Simulation summary

formula	space group	system	experiment	functional	remark	result
CsAgTe	P6̄m2	-	-	PET-OMAD-S (machine-learned potential)	without LO-TO splitting	maximum zone-center phonon frequency (no LO-TO splitting) 139 cm-1
ZrAgSi	P6̄m2	-	-	PET-OMAD-S (machine-learned potential)	-	lowest optical-branch frequency at the BZ center (negative for an imaginary mode) 108.4 cm-1
CaAgSeCl	R-3m	-	-	rVV10	-	formation enthalpy -1.49 eV per atom
Y₂AsPSe₈	C2	-	-	SevenNet-0+D3(BJ) (machine-learned potential)	doubtful: it relaxed to a cell whose proportions differ from the given one's by over 8%	lowest optical-branch frequency at the BZ center (negative for an imaginary mode) 39.30 cm-1
Na₂YScSe₄	P2/m	-	-	LDA	-	cell volume per atom 22.7 Å³ per atom
Sc2MoZn5	I4mm	-	-	PET-OMat-S (machine-learned potential)	-	cell volume per atom 16.7 Å³ per atom
cubic perovskite SrFeO₃	-	-	highest zone-centre phonon = 559 cm⁻¹ (cubic perovskite, 300 K, far-infrared ellipsometry)	HSE	without LO-TO splitting	maximum zone-center phonon frequency (no LO-TO splitting) 533 cm-1
ordered CaS₀.₅Se₀.₅	R3m	in the Sr₂SSe lattice	-	BLYP	-	calculated bandgap energy 2.29 eV
MgSn₂As₂	Cmc2₁	-	-	MACE-MPA-0 (machine-learned potential)	-	polycrystalline shear modulus in the Voigt-Reuss-Hill approximation 6.51 GPa; Young's modulus (Voigt–Reuss–Hill average) 18.38 GPa; νH 0.411; longitudinal wave velocity of the polycrystalline aggregate 2.851 km/s; polycrystalline transverse sound velocity 1.107 km/s; Debye temperature derived from elastic moduli 126.6 K
ZnSiO₃	Amm2	-	-	MACE-MPA-0+D3(BJ) (machine-learned potential)	-	lowest optical-branch frequency at the BZ center (negative for an imaginary mode) 72.06 cm-1
TaNb₂Si₃C₆	P3m1	in the TaTi₂Si₃C₆ lattice	-	vdW-DF2	-	calculated bandgap energy 0.00 eV
Sn₃SeS₅	P3m1	-	-	HSE06+D3(BJ)	-	calculated bandgap energy 1.63 eV
MgZn₂O₃	I4̄m2	P = 6 GPa	-	AM05	-	cell volume per atom 11.5 Å³ per atom
SnO	Pca21	at 2 GPa	SnO (P4/nmm) at ambient pressure: band gap = 0.7 eV (indirect, optical absorption)	r2SCAN+rVV10	-	calculated bandgap energy 1.75 eV
Ga₃B₄P₇	R3m	-	-	GGA-PBEsol	doubtful: the gap is so narrow that the bands may be crossed or inverted	calculated bandgap energy 0.07 eV
ordered Cs₀.₇₅K₀.₂₅Au	Pm3̄m	-	-	r²SCAN	-	cell volume per atom 45.8 Å³ per atom
RuCoGa2	P4/mmm	-	-	LDA	-	density of states N(E) averaged over approximately EF ± 0.2 eV 0.575 states/eV per atom; Fermi velocity averaged over the Fermi surface 3.925 10⁵ m/s
PdSi	P2₁3	-	-	PET-OMAD-S (machine-learned potential)	-	polycrystalline shear modulus in the Voigt-Reuss-Hill approximation 35.18 GPa; Young's modulus (Voigt–Reuss–Hill average) 98.71 GPa; second-order elastic constant C11 212.2 GPa; second-order elastic constant C12 148.6 GPa; second-order elastic constant C44 37.60 GPa; νH 0.403
Pb2CrSbO6	C2/m	-	-	HISS	doubtful	electron band mass 0.51 mₑ
ordered AlP₀.₄As₀.₄Sb₀.₂	R3m	P = 6 GPa	-	GFN1-xTB (tight binding)	-	lowest optical-branch frequency at the BZ center (negative for an imaginary mode) -43.60 cm-1
Mg₅ScPd₃Zn₃	Imm2	-	-	GGA-PBEsol	-	density of states N(E) averaged over approximately EF ± 0.4 eV 0.399 states/eV per atom; ΔH_mix relative to Sc₂PdZn (Fm3̄m) and Mg₂PdZn (Fm3̄m) 2.965 meV atom⁻¹
Sc6InN7	R-3	-	-	GGA-PBEsol	-	Debye temperature derived from elastic moduli 794.3 K
Bi2O2Te	I4/mmm	-	-	MACE-MPA-0 (machine-learned potential)	-	lowest optical-branch frequency at the BZ center (negative for an imaginary mode) 34.71 cm-1
ordered Cu₂HgSi₀.₅Ge₀.₅S₄	Pm	-	-	SevenNet-l3i5 (machine-learned potential)	-	cell volume per atom 20.1 Å³ per atom